First-principles data

K2MoO4 (space group P-1), Sr substituting for K (site 2 of 2), 1 in 8 by r2SCAN+rVV10 -> total magnetization of the cell 1 Bohr magnetons, maximum spin magnetic moment on a single atom 0.624 Bohr magnetons
In₂BPSb₂ (space group P3m1, No. 156) by PBE+D3(BJ) -> calculated energy gap 0.00 eV
zinc-blende AlAs (space group F4̄3m, No. 216) by DFT (PBEsol) -> atomic volume 23.0 Å^3/atom; vs measured: volume 22.67 Å³/atom (diffraction)
LuLa, (11-20) film, ca. 11 Å thick, outermost lanthanum exchanged for calcium by optB88-vdW -> work function 1.94 eV
Ru₅Ir (space group R32, No. 155), Co atom occupying an Ir lattice site, 1 out of 4 by DFT (r2SCAN) -> substitutional energy 0.91 eV
NaLiAsPN₄ (space group I4̄, No. 82), neutral P antisite on the Li site, 32-atom cell, chemical potentials of the pure elements by AM05 (remark: doubtful: it includes the strain energy of another functional's geometry) -> E_f 5.13 eV
Pd2Ni5 (space group C2/m), (100) surface, 12.0 Å film by DFT (PBEsol) -> density of states within about 0.2 eV of the Fermi energy 1.650 states/eV per atom, degree of spin polarisation around EF -82.60 %, maximum spin magnetic moment on a single atom 0.847 Bohr magnetons
ε-Au₃In, (100) facet, 7.1 Å thick film by DFT (PBEsol) -> work function 4.87 eV
Ge2PBr (space group Pmn21), sheet, 1 layer by vdW-DF-cx -> conduction band minimum below the vacuum level 4.21 eV
OsCoSb4 (space group P2/m), (110) surface, 8.5 Å film by DFT (PBEsol) -> work function 4.57 eV
Hf₂TiSiO₈ (space group I4̄m2, No. 119) by DFT-LDA -> a-axis lattice constant 6.605 Å, cell length c 6.107 Å, mass per unit volume 6.993 g/cm³, mean NN distance 1.769 Å, Ti–neighbour distance averaged over the 4 closest atoms 1.775 Å
Ga₂TeSe (space group R3m, No. 160), sheet, 1-layer slab by PET-MAD-S 1.6+D3(BJ) (machine-learned potential) -> E_f -0.48 eV per atom
Zn₄S₃Se (space group P3m1, No. 156), neutral S-site vacancy (site 1 of 3), 32 atoms per supercell by DFT-LDA -> calculated widest DOS gap near the Fermi level EF 1.068 eV, calculated energy separation between the highest filled and lowest empty states 1.068 eV
BaMg₂Bi₂ (space group P3̄m1, No. 164), neutral F interstitial, +1.5% biaxial (0001) strain, 30-atom supercell, elemental reference states by DFT (PBE) (remark: doubtful) -> E_f -3.82 eV
ZrTiSi₂ (space group Pmn2₁, No. 31), (100) facet, 7.4 Å thick film by DFT-LDA -> density of states within about 0.2 eV of the Fermi energy 0.608 states/eV per atom
Re₃MoTe₈ (space group Pm, No. 6) by r2SCAN+rVV10 (remark: doubtful: it includes the strain energy of another functional's geometry) -> E_f -0.05 eV per atom
TiSnS₂Se₂ (space group Pm, No. 6), sheet, 1-layer slab by optB88-vdW (remark: doubtful: it includes the strain energy of another functional's geometry) -> E_f -0.75 eV per atom
GaAl2F9 (space group Cmmm), O substituting for F (site 4 of 4), 1 in 18 by DFT (PBE) -> total magnetization of the cell 1 Bohr magnetons, maximum spin magnetic moment on a single atom 0.509 Bohr magnetons
Ti₂Ru₂IrRhAl₂ (space group I4mm, No. 107) by DFT (PBEsol) -> density of states within about 0.4 eV of the Fermi energy 0.305 states/eV per atom, Voigt–Reuss–Hill shear modulus 113.3 GPa, aggregate Young's modulus Y (VRH) 292.2 GPa, highest Gamma-point phonon wavenumber of the calculated cell 403.7 1/cm, formation energy referenced to the P4mm phases of TiRuRhAl and TiRuIrAl -4.231 meV atom⁻¹, Poisson's ratio (Hill) 0.289
Ge2TeSe, sheet by DFT (r2SCAN) -> conduction band minimum below the vacuum level 3.29 eV
Li₂TaNbO₆ (space group R3, No. 146) by GW (G0W0@PBE) -> calculated energy gap 5.19 eV
zinc-blende SiGe (space group F-43m), (110) surface, 9.9 Å film, hydrogen-capped by DFT (r2SCAN) -> E_surf with the bulk solid and H₂ molecules as reference states 0.251 J/m^2
wurtzite BP, (112̄0) facet, 7.9 Å thick film by DFT-LDA -> conduction band minimum below the vacuum level 4.84 eV
BaTiO₃ (space group Pm, No. 6), neutral Ba-site vacancy, 30 atoms per supercell by DFT (PBEsol) (remark: doubtful: the moment doesn't fit the electron count, so bands are partly filled on this k-mesh) -> total magnetization of the cell 1.227 Bohr magnetons, maximum spin magnetic moment on a single atom 0.124 Bohr magnetons
LiBiO3 (space group R-3c) by HSE06@PBE -> calculated lowest direct band-gap energy E_dir 1.713 eV; vs measured: LiBiO3 (Pccn): optical gap 1.63 eV (diffuse reflectance)
CsRbSnBrCl₅ (space group Imm2, No. 44) by DFT (PBE) -> formation energy referenced to the F4̄3m phases of CsRbSnBr₆ and CsRbSnCl₆ 1.975 meV atom⁻¹
Ti₂MnB₆ (space group R3̄m, No. 166) by DFT (PBE) -> density of states within about 0.4 eV of the Fermi energy 0.396 states/eV per atom, degree of spin polarisation around EF 34.89 %, maximum spin magnetic moment on a single atom 2.251 Bohr magnetons, formation energy referenced to the P6/mmm phases of MnB₂ and TiB₂ 71.01 meV atom⁻¹, Voigt–Reuss–Hill shear modulus 204.7 GPa, aggregate Young's modulus Y (VRH) 473.6 GPa
BiSbSeTe₂ (space group C2/m, No. 12), sheet, 1-layer slab by rev-vdW-DF2 -> calculated lowest direct band-gap energy E_dir 1.024 eV
Cu2WP2Cl2 (space group Fmm2), sheet, 1 layer by PBE0 -> calculated energy gap 2.28 eV
AlNbO₄ (space group Pbcn, No. 60), (010) facet, 5.6 Å thick film by r2SCAN+D3(BJ) -> ionization potential (IP) 7.76 eV
hcp In (space group P63/mmc), (0001) surface, 7.9 Å film by DFT (r2SCAN) -> work function 4.11 eV; vs measured: In (I4/mmm): work function 4.09 eV (polycrystal, photoelectric effect)
Pb₂SSe (space group P4/mmm, No. 123), (110) facet, 9.0 Å thick film by PW91 -> conduction band minimum below the vacuum level 3.72 eV